formula; space group; system; functional; remark; result; experiment
ZrSi5N8; I-4; -; DFT-LDA; -; calculated Eg 3.33 eV; -
AsPTe2S4; P1; -; DFT-LDA; -; calculated Eg 0.72 eV; -
Zr3IrCoNiAl3; P-62m; -; SevenNet-0 (machine-learned potential); -; bulk modulus B0 133 GPa; -
ScTa6Nb2; P-3m1; +1% uniaxial deformation along [11-20]; DFT (r2SCAN); -; average lateral strain -0.383 %; -
Pb3Cd2S3Te2; R3m; +1.5% uniaxial deformation along [1-100]; PET-MAD-S 1.6 (machine-learned potential); -; "ΔE vs. the undeformed cell 0.634 meV per atom; uniaxial stress σ (positive in tension) 0.487 GPa"; -
C6Br8O4; P-1; at 3 GPa; HSE06+D3; -; "length of lattice vector a 5.893 Å; cell parameter along the b axis 6.008 Å; c-axis lattice parameter 10.33 Å; ρ_calc 3.827 g/cm³; average nearest-neighbor distance ⟨dNN⟩ 1.568 Å; mean radius of the first coordination shell around the bromine site 1.908 Å"; -
Mn2CoAl; F-43m; +1.5% biaxial strain in the (110) plane; SCAN; -; magnetic moment 2.00 Bohr magnetons per atom; unstrained Mn2CoAl (F-43m): saturation moment per atom 0.5 μB (polycrystal, 5 K, SQUID magnetometry)
CsUTiTe5; Pmma; +0.8% biaxial strain in the (001) plane; DFT (PBEsol); -; "length of lattice vector a 6.115 Å; cell parameter along the b axis 8.423 Å; c-axis lattice parameter 10.04 Å; ρ_calc 6.786 g/cm³; average nearest-neighbor distance ⟨dNN⟩ 3.015 Å; distance from titanium to the closest atom in its first coordination shell 2.774 Å"; CsUTiTe5 (Pmma): a = 6.13, b = 8.24, c = 10.363 Å (single crystal, 113 K, single-crystal X-ray diffraction, on the paper's own axes)
InF3 (indium fluoride); R-3c; -; DFT (PBEsol); -; "lowest zone-centre optic mode frequency (negative when imaginary) 101.4 cm^-1; average electronic part of the relative permittivity 2.321; direction-averaged n(0) 1.524; refractive index difference ne − no 0.014"; refractive index 1.453 (at 589 nm)
HfZr2VN4; C2; ferromagnetic (110) planes stacked antiferromagnetically; DFT (r2SCAN); -; "DOS near EF (about ±0.4 eV) 0.307 states/eV per atom; highest spin moment of any atom 1.975 μB; energy relative to the ferromagnetically initialized configuration -34.92 meV per V atom"; -
InAl3N4; Pm; -; DFT (PBEsol); without LO-TO splitting; maximum zone-center phonon frequency (no LO-TO splitting) 770 cm^-1; -
Hf2RuPdBi2; I-42d; -; hybrid DFT (HSE06); -; formation enthalpy -0.65 eV atom⁻¹; -
Cu4Zn2SiGeS8; C2; +2% uniaxial deformation along [010]; DFT (PBEsol); -; calculated Eg 0.90 eV; -
SbGaSeTe2; R3m; -; r2SCAN+rVV10; -; DOS near EF (about ±0.2 eV) 0.104 states/eV per atom; -
Ag8Sn; I4/mmm; -; PET-OMAD-S (machine-learned potential); -; "single-crystal elastic constant C44 41.02 GPa; ν_VRH 0.361; isotropic aggregate VP 3.756 km s⁻¹; transverse acoustic velocity vT in polycrystalline form 1.751 km s⁻¹; elastic Debye temperature θD 227.1 K"; -
Ba2WCuO6; I4/mmm; biaxial ε∥ = +1%, (001) plane; DFT (r2SCAN); -; mean atomic volume 13.6 Å³/atom; unstrained Ba2WCuO6 (I4/m): volume 13.37 Å³/atom (diffraction)